Computed values

CrNaSe2 (R-3m, No. 166)
functional: r2SCAN+rVV10
remark: the magnetic order is undecided
largest atom-resolved magnetic moment: 2.96 Bohr magnetons
magnetization: 0.43 T
magnetic energy difference ΔE = E_other − EFM (lowest-energy other order): 0.0 meV per magnetic atom
experimental value: ordered moment 2.36 μB (for Cr, powder neutron diffraction), saturation moment per atom 0.75 μB (single crystal, in a saturating field, 2 K, SQUID magnetometry)

MoN2Zn (P63mc, No. 186), (20-25) surface plane
functional: r2SCAN
specific surface energy: 2.30 J m-2

CdO2Sr (P4/mmm, No. 123)
functional: r2SCAN
crystallographic density Dx: 6.39 g/cm³
energy above the lowest-energy combination of other phases: 59 meV/atom
E_coh: 4.19 eV/atom

Sn3Te (P4/mmm), (210) surface
functional: r2SCAN+rVV10
work function: 4.17 eV

half-Heusler BiPdY, (100) surface plane
functional: r2SCAN
adsorption energy of intact H2S (r²SCAN): -0.73 eV

BaSb2Se4 (P21/c, No. 14)
functional: r2SCAN+rVV10
B0: 31 GPa

B11Ba4FO20 (Cmc21, No. 36)
functional: DD-r2SCANH with spin-orbit coupling
theoretical energy band gap: 8.80 eV

Na4Se5U (I4/m, No. 87)
functional: r2SCAN
B0: 28 GPa

Cu4Ga4Ti3 (Immm, No. 71)
functional: r2SCAN
largest atom-resolved magnetic moment: 0.51 Bohr magnetons
magnetization: 0.00 T
absolute DOS spin polarization at EF: 0.00 %
magnetic energy difference ΔE = E_other − EFM (lowest-energy other order): -10 meV per magnetic atom

Ba2BiO6Sb (R-3, No. 148)
functional: r2SCAN
crystallographic density Dx: 7.39 g/cm³
energy above the lowest-energy combination of other phases: -42 meV/atom
E_coh: 4.81 eV/atom

GaPt6Ti (P4/mmm, No. 123), silicon at an interstitial site
functional: r2SCAN
relaxation volume of one Si interstitial: 24.6 Å^3
difference in total cell magnetic moment (with minus without one interstitial Si atom): 0.00 Bohr magnetons

Al8Mn4Th (I4/mmm, No. 139)
functional: r2SCAN
vF (rms): 2.79 10⁵ m/s

Al7Gd8O24Sb (P-1, No. 2), (02-3) surface plane
functional: r2SCAN
E_vac − E_VBM: 5.69 eV

Cd7Hg8IrSe8Te8 (P1, No. 1)
functional: r2SCAN+rVV10
B0: 48 GPa

CaFeO3 (Pnma, No. 62)
functional: r2SCAN
B0: 162 GPa

Zr36AuGe17N18 (P-6m2)
functional: r2SCAN
formation energy from the elements: -1.27 eV/atom